First-principles data

| crystal | space group | system | theory | V/N [A^3/atom] | experimental value |
|---|---|---|---|---|---|
| tetragonal TiHfSr₂O₆ | I4/m | - | PW91 | 13.1 | - |
| monoclinic Cu₅Ni₂ | C2/m | +3.6% biaxial strain in the (001) plane | CHGNet 0.3.0 (machine-learned potential) | 11.6 | - |
| orthorhombic ordered Ga₀.₇₅Al₀.₂₅As | Pmm2 | - | DFT-PBEsol | 22.7 | - |
| tetragonal SnZrPb₂O₆ | P4mm | - | PET-OMAD-S (machine-learned potential) | 14.0 | - |
| orthorhombic SnTiSr₂O₆ | Pmm2 | - | DFT-PBEsol | 12.6 | - |
| cubic Co (cobalt) | Fm3̄m | - | EAM (force field) | 11.2 | volume = 11.17 Å³/atom (diffraction) |
| Sr2Hg4CdIn | R-3m | - | DFT-PBEsol | 25.3 | - |
| trigonal ordered Hg₀.₅Zn₀.₅Te | P3m1 | - | PBEsol+U | 31.4 | - |